Pb2LiCuS2F2 (P-4m2, no. 115) / SevenNet-0 (machine-learned potential) (remark: without LO-TO splitting) / ω_max(Γ) 367 cm⁻¹
Mo4Al (I4/m, no. 87) / EAM (force field) (remark: without LO-TO splitting) / ω_max(Γ) 294 cm⁻¹
Au2CoSn (P4/mmm) / PBEsol (remark: without LO-TO splitting) / ω_max(Γ) 175 cm⁻¹
Sr2CrF6 (Cmce, no. 64) / SevenNet-0 (machine-learned potential) (remark: without LO-TO splitting) / ω_max(Γ) 424 cm⁻¹
Ru7Ga3 (C2/m, no. 12) / PBEsol (remark: without LO-TO splitting) / ω_max(Γ) 266 cm⁻¹
KBiSn2O6 (R3, no. 146) / MACE-MPA-0 (machine-learned potential) (remark: without LO-TO splitting) / ω_max(Γ) 648 cm⁻¹
Cu7Au (P-6m2, no. 187) / GFN1-xTB (tight binding) (remark: without LO-TO splitting) / ω_max(Γ) 152 cm⁻¹
MgSnN2 (magnesium tin nitride) (Cm, no. 8) / PBEsol (remark: without LO-TO splitting) / ω_max(Γ) 657 cm⁻¹
CrFe3S6 (R-3) / MACE-MPA-0 (machine-learned potential) (remark: without LO-TO splitting) / ω_max(Γ) 287 cm⁻¹
SrNiAl2 (Cmcm, no. 63) / PBEsol (remark: without LO-TO splitting) / ω_max(Γ) 342 cm⁻¹
AgInTe2 (silver indium telluride) (P3m1, no. 156) / r2SCAN (remark: without LO-TO splitting) / ω_max(Γ) 185 cm⁻¹; vs observed: AgInTe2 (I-42d): highest zone-centre phonon 168 cm⁻¹ (far-infrared reflectivity)
ordered Hf0.5Ti0.5O2 (P-42_1m, no. 113), -0.5% (001) biaxial strain / PBEsol (remark: without LO-TO splitting) / ω_max(Γ) 810 cm⁻¹
CoIrAl2Cu2 (C2/m, no. 12) / MACE-MPA-0 (machine-learned potential) (remark: without LO-TO splitting) / ω_max(Γ) 345 cm⁻¹
Co4PdNi (P-6m2) / EAM (force field) (remark: without LO-TO splitting) / ω_max(Γ) 307 cm⁻¹
ScAg3As2O8 (C2/m, no. 12) / MACE-MPA-0 (machine-learned potential) (remark: without LO-TO splitting) / ω_max(Γ) 829 cm⁻¹
SrCaNi2O4 (I4/mmm, no. 139) / PET-OMat-S (machine-learned potential) (remark: without LO-TO splitting) / ω_max(Γ) 589 cm⁻¹
Nb2PtLi3 (Pmm2) / PET-OMat-S (machine-learned potential) (remark: doubtful: it relaxed to a cell whose proportions differ from the given one's by over 8%; without LO-TO splitting) / ω_max(Γ) 454 cm⁻¹
C13H10N4S5 (C2, no. 5), external pressure of 1 GPa / r²SCAN+D3(BJ) (remark: without LO-TO splitting) / ω_max(Γ) 3400 cm⁻¹
TaZnTl2 (P4/mmm) / BEEF-vdW (remark: without LO-TO splitting) / ω_max(Γ) 146 cm⁻¹
Cs4RbKAs2 (P-6m2, no. 187) / PET-MAD-S 1.6 (machine-learned potential) (remark: without LO-TO splitting) / ω_max(Γ) 111 cm⁻¹
Sr2Au6Pb (Fm-3m, no. 225) / PET-MAD-S 1.6 (machine-learned potential) (remark: without LO-TO splitting) / ω_max(Γ) 139 cm⁻¹
Au4SrAs2 (R-3m, no. 166) / PET-MAD-S 1.6 (machine-learned potential) (remark: without LO-TO splitting) / ω_max(Γ) 142 cm⁻¹
KScBi2O6 (R3, no. 146) / PBEsol (remark: without LO-TO splitting) / ω_max(Γ) 554 cm⁻¹
C28H16S2 (P21/c), at 4.5 GPa / r²SCAN+D3(BJ) (remark: without LO-TO splitting) / ω_max(Γ) 3317 cm⁻¹